Q: What does HSE06 hybrid DFT give for InGa<sub>3</sub>NP<sub>2</sub>As [Pmm2]?
A: The computed bandgap is 0.56 eV.

Task: estimate the r2SCAN meta-GGA result for SrAg2SiS3Se [P1].
Answer: incompressibility 48 GPa

Task: estimate the r2SCAN+SOC result for SrLaS2F [P4/nmm].
Answer: volume 24.3 Å3/atom

Q: What does DFT (PBEsol) give for Mg<sub>6</sub>InAl [Amm2]?
A: The ρ(300 K) is 7.7 uOhm cm.

Task: estimate the r2SCAN+rVV10 result for SrCo2Sn2 [I4/mmm].
Answer: volume 20.6 Å3/atom

Task: estimate the HSE06 hybrid DFT result for BaPdGe<sub>3</sub> [I4mm] (under an applied pressure of 1 GPa).
Answer: computed bandgap 0.00 eV

Task: estimate the HSE06 hybrid DFT result for Li2HgSe2 [I4/mmm].
Answer: computed lowest direct bandgap 1.393 eV

Task: estimate the HSE06 hybrid DFT result for Cs<sub>2</sub>Pb<sub>2</sub>O<sub>3</sub> [R-3m].
Answer: ΔH<sub>f</sub> -1.22 eV per atom

Q: What does HSE06 hybrid DFT give for Zr<sub>2</sub>CTe [P6<sub>3</sub>/mmc]?
A: The density of states within about 0.2 eV of the Fermi energy is 0.181 states/eV per atom.

Task: estimate the PET-OMAD-S+D3(BJ) (machine-learned potential) result for AlGaN2 [R3m] (-0.8% biaxial strain in the (0001) plane).
Answer: volume 10.6 Å3/atom

Task: estimate the HSE06 hybrid DFT result for MgCd<sub>5</sub>S<sub>2</sub>Te<sub>4</sub> [P3m1].
Answer: computed lowest direct bandgap 1.072 eV

Task: estimate the HSE06 hybrid DFT result for Ba<sub>2</sub>TiMnSe<sub>6</sub> [P-3m1] ((0001) biaxial strain, ε = +2.25%) (remark: not the ground state).
Answer: net magnetic moment μ 0.30 μB per atom

Task: estimate the QSGW result for HgTl2PbCl4 [C2/m] (-2% biaxial strain in the (100) plane).
Answer: computed lowest direct bandgap 4.320 eV

Q: What does DFT (PBEsol) give for V<sub>4</sub>Mn<sub>2</sub>Ir<sub>5</sub>Ru [I4/mmm] (remark: doubtful: the cell and its end members may not have kept one structure)?
A: The ΔH<sub>mix</sub> relative to V<sub>2</sub>MnRu<sub>3</sub> (P4/mmm) and V<sub>2</sub>MnIr<sub>3</sub> (P4/mmm) is -1.090 meV atom⁻¹.

Q: What does HSE06+D3(BJ) give for SnPtS<sub>2</sub>TeSe [C2/m] (uniaxial strain ε = -1.2% along [010])?
A: The computed bandgap is 1.09 eV.

Measurements on TiO2 (rutile, P42/mnm) find a highest zone-centre phonon of 826 cm⁻¹ (Raman-active B2g mode).
Task: estimate the DFT (PBEsol) result for baddeleyite TiO<sub>2</sub> (remark: without LO-TO splitting).
Answer: highest Γ-point phonon frequency 779 cm^-1

As measured, unstrained HfS2 (1T octahedral layered, P-3m1) has a band gap of 1.96 eV.
Q: What does HSE06+D3(BJ) give for CdI2-type HfS<sub>2</sub> ([1-100], [11-20] shear strain component = +3%)?
A: The computed bandgap is 1.79 eV.

Task: estimate the HSE06 hybrid DFT result for Mg<sub>2</sub>IrPtCu<sub>4</sub> [I4/mmm].
Answer: density of states within about 0.2 eV of the Fermi energy 0.210 states/eV per atom

Task: estimate the SevenNet-l3i5 (machine-learned potential) result for CdHg<sub>4</sub>SeTe<sub>4</sub> [R3m] (+4.5% biaxial strain in (11-20), no Poisson relaxation).
Answer: lowest zone-centre optic mode frequency (negative when imaginary) 17.34 cm^-1

Task: estimate the HSE06 hybrid DFT result for Fe<sub>2</sub>GaB<sub>2</sub> [P2/m].
Answer: computed bandgap 0.00 eV

Task: estimate the HSEsol result for PbTa<sub>2</sub>O<sub>6</sub> [C2/m].
Answer: m<sub>e</sub>* 0.91 m_0

Q: What does optB88-vdW give for Sn<sub>2</sub>TiTe<sub>6</sub> [R-3] (remark: without LO-TO splitting)?
A: The highest Γ-point phonon frequency is 221 cm^-1.

In experiments on ScPd2Sn (Fm-3m), the volume is 17.19 Å³/atom (diffraction).
Task: estimate the PET-OMAD-S (machine-learned potential) result for Heusler ScPd<sub>2</sub>Sn.
Answer: volume 17.1 Å3/atom

Q: What does DFT-LDA give for Mg<sub>4</sub>RhAu [P4/mmm]?
A: The density of states within about 0.2 eV of the Fermi energy is 0.270 states/eV per atom.

Task: estimate the r2SCAN+D3(BJ)+SOC result for CsMgAuSe<sub>2</sub> [P2/c] (remark: doubtful).
Answer: harmonic mean of the directional hole effective masses 0.544 m_0

Task: estimate the DFT (PBEsol) result for CsZn4P2As [P4/mmm].
Answer: incompressibility 41 GPa

Task: estimate the WC result for InAlO<sub>3</sub> [R3m] (uniaxial strain ε = +1% along [11-20]).
Answer: computed bandgap 2.12 eV

Q: What does PET-OMat-S (machine-learned potential) give for Ti<sub>3</sub>Zn<sub>2</sub>Ga [P4/mmm]?
A: The volume is 15.6 Å3/atom.

Q: What does WC give for orthorhombic WP (+4.5% biaxial strain in (001), no Poisson relaxation)?
A: The density of states within about 0.2 eV of the Fermi energy is 0.527 states/eV per atom.

Q: What does SevenNet-l3i5 (machine-learned potential) give for Ta<sub>4</sub>CuNi<sub>2</sub> [Cmmm]?
A: The ΔH<sub>f</sub> is -0.14 eV per atom.

Q: What does HSE06 hybrid DFT give for Lu<sub>2</sub>Hf<sub>2</sub>O<sub>7</sub> [C2/m]?
A: The ΔH<sub>f</sub> is -3.58 eV per atom.

Q: What does DFT (PBEsol) give for GdTaO<sub>4</sub> [P2/c] ((001) biaxial strain, ε = -2%)?
A: The lowest zone-centre optic mode frequency (negative when imaginary) is 109.9 cm^-1.